DFT results

- Ga2 In1 P3 (Cm), uniaxial strain ε = +2.25% along [100]: GGA-PBEsol longest Ga–neighbour distance in the first coordination sphere 2.422 Å, mean transverse strain ε_trans -0.562 %
- GeSiO4 (P63): GGA-PBEsol theoretical Eg^dir 4.434 eV
- Li2 Mg1 Mn3 O8 (R-3m), -2.4% biaxial (0001) strain at constant perpendicular cell length: GGA-PBEsol maximum local spin moment 2.693 μB [observed: unstrained Li2 Mg1 Mn3 O8 (cation-ordered cubic spinel, P4332): ordered moment 3 μB (powder, for Mn, 1.8 K, SQUID magnetisation isotherm up to 7 T)]
- Sr2HfSnO6 (P4/mmm): GGA-PBEsol mean atomic volume 13.6 Å³/atom
- ordered Ge0.375Si0.625 (Amm2), biaxial ε∥ = +1%, (100) plane: Tersoff (force field) (remark: without LO-TO splitting) top zone-centre optical mode 501 cm⁻¹
- BaTiO3 (barium titanium oxide) (Pm-3m), lattice fixed to that of BaZrO3: AM05 (remark: doubtful) mh* (harmonic average over directions) 1.255 mₑ
- CdZn4Te5 (I-4m2): Stillinger-Weber (force field) mean atomic volume 29.4 Å³/atom
- Hg1 Sn1 Te3 Zn1 (P3m1): PET-OMAD-S (machine-learned potential) E_form -0.15 eV per atom
- Al1 In1 N3 Sc1 (P3m1): GGA-PBE wavenumber of the lowest-lying optical phonon at the Brillouin zone centre (negative if imaginary) 126.0 cm⁻¹, average high-frequency dielectric constant 8.312, n_avg (long-wavelength limit, mean over directions) 2.883, linear birefringence (e-ray index minus o-ray index) 0.010
- h-boron nitride (P63/mmc): GFN1-xTB (tight binding) mean atomic volume 9.2 Å³/atom [observed: volume 9.04 Å³/atom (diffraction)]
- bcc molybdenum: GGA-PBEsol density of states N(E) averaged over approximately EF ± 0.2 eV 0.626 states/eV per atom, Fermi-surface average of vF 7.793 10⁵ m/s, direction-averaged Drude plasma frequency 8.573 eV, directionally averaged resistivity–mean free path product 6.054 10⁻¹⁶ Ω m² [observed: plasma energy 7.5 eV; Mo (Im-3m): product of resistivity and mean free path 7.7 10⁻¹⁶ Ω m² (film, 295 K, by Fuchs' model, Fuchs-Sondheimer fit of resistivity against thickness)]
- Hf2SiGe (Pmmm): LDA density of states N(E) averaged over approximately EF ± 0.2 eV 0.443 states/eV per atom, Fermi-surface average of vF 4.497 10⁵ m/s
- Cl1 Cu1 P1 Sb1 (P3m1): MACE-MPA-0+D3(BJ) (machine-learned potential) mean atomic volume 19.6 Å³/atom
- Ag10 La1 Na1 (P6/mmm): optB88-vdW density of states N(E) averaged over approximately EF ± 0.4 eV 0.400 states/eV per atom
- LiAlSe2 (lithium aluminum selenide) (R-3m): optB88-vdW Debye temperature ΘD from the average sound velocity 369.5 K
- TiAl (P-6m2): PET-OMat-S (machine-learned potential) wavenumber of the lowest-lying optical phonon at the Brillouin zone centre (negative if imaginary) 204.9 cm⁻¹
- As5 Ga7 P1 Sb1 (R3m): TPSS theoretical bandgap 0.00 eV
- Br8 Cd1 Na6 (Fm-3m), lattice fixed to that of Na6CdCl8: GGA-PBEsol (remark: doubtful) mh* (harmonic average over directions) 1.327 mₑ
- Li2 Mg1 (Fd-3m), biaxial ε∥ = -1%, (001) plane: r²SCAN mean atomic volume 19.8 Å³/atom
- Al2 O5 Zr1 (Cmcm), biaxial ε∥ = +3%, (001) plane: r²SCAN (remark: doubtful) conduction-band effective mass 1.49 mₑ
- Ag5 In1 Sb1 Sn1 (Pmm2), biaxial ε∥ = -1.5%, (001) plane: PET-OMAD-S (machine-learned potential) mean atomic volume 19.5 Å³/atom
- Zr2CSi (R-3m): PET-OMAD-S (machine-learned potential) E_form -0.82 eV per atom
- alpha-aluminium hydride, biaxial ε∥ = -2.4%, (0001) plane: r²SCAN strain-induced change in total energy 2.605 meV atom⁻¹, mean in-plane stress σ∥ (positive = tensile) -1.886 GPa
- Ba2 O6 Ru1 Ta1 (Fm-3m): GGA-PBEsol E_form -2.58 eV per atom